Crystal	Symmetry	System	Functional	Cell volume per atom [Å³/atom]	measured
ordered Mg<sub>0.5</sub>Zn<sub>0.5</sub>O	P4/mmm, no. 123	-	rigid-ion Morse (force field)	9	-
FeNi	C2/m, no. 12	-	PET-OMat-S (machine-learned potential)	11	FeNi (P4/mmm): volume 11.49 Å³/atom (diffraction)
C<sub>5</sub>Ta<sub>3</sub>VW	Imm2, no. 44	biaxially strained by -1% in the (001) plane	MACE-MPA-0 (machine-learned potential)	11	-
NbSiC2	P3m1	P3m1 order with 38% unlike pairs	GGA-PBEsol	12	-
Ni2Ge	Pnma	-	PET-MAD-S 1.6 (machine-learned potential)	12	-
Mo<sub>2</sub>N	I4<sub>1</sub>/amd, no. 141	biaxially strained by -1% in the (001) plane	MACE-MPA-0 (machine-learned potential)	12	unstrained Mo2N (I41/amd): volume 11.76 Å³/atom (diffraction)
B<sub>4</sub>ThV	Cmmm, no. 65	-	GGA-PBEsol	11	-
Ni	Fm-3m, no. 225	-	r²SCAN	11	volume 10.94 Å³/atom (293 K, diffraction)
ordered W<sub>0.375</sub>Mo<sub>0.625</sub>N	P-3m1, no. 164	biaxially strained by -1% in the (0001) plane	r²SCAN	10	-
siderite (CFeO<sub>3</sub>)	R-3c, no. 167	-	GGA-PBEsol	9	volume 9.75 Å³/atom (diffraction)
InN	F-43m, no. 216	-	GGA-PBE	16	InN (P63mc): volume 15.39 Å³/atom (diffraction)
ordered Sc<sub>0.25</sub>Al<sub>0.75</sub>N	Cm, no. 8	-	MACE-MPA-0 (machine-learned potential)	12	-
ordered W<sub>0.5</sub>Mo<sub>0.5</sub>	R-3m, no. 166	-	GGA-PBEsol	16	-
O<sub>8</sub>Ti<sub>3</sub>V	Cmmm, no. 65	-	GGA-PBEsol	10	-
La4Y2O9	C2/m	-2.25% biaxial strain in the (100) plane	MACE-MPA-0+D3(BJ) (machine-learned potential)	15	-
O<sub>2</sub>TeY<sub>2</sub>	I4/mmm, no. 139	biaxially strained by -1% in the (001) plane	CHGNet 0.3.0+D3(BJ) (machine-learned potential)	19	-
Co<sub>2</sub>Fe<sub>3</sub>Ni<sub>7</sub>	Pmmm, no. 47	biaxially strained by -1% in the (001) plane	EAM (force field)	11	-
AgCoO<sub>2</sub>	R-3m, no. 166	uniaxially strained by -0.75% along [0001]	CHGNet 0.3.0+D3(BJ) (machine-learned potential)	11	-
AlO<sub>5</sub>YZr	Amm2, no. 38	P = 6 GPa	MS2	13	-
BaF<sub>7</sub>Mn<sub>2</sub>	C2/c, no. 15	-	PBE+U	14	-
Li<sub>4</sub>Mn<sub>3</sub>O<sub>8</sub>	R-3m, no. 166	-	PBE+U	10	-
BaI<sub>2</sub>O<sub>2</sub>Zr	P4mm, no. 99	-	SevenNet-0+D3(BJ) (machine-learned potential)	24	-
AlGaNP	P3m1, no. 156	biaxially strained by -2% in the (10-10) plane	DFT-LDA	15	-
In2GaAlS6	P-6m2	at 2 GPa	GGA-PBEsol	20	-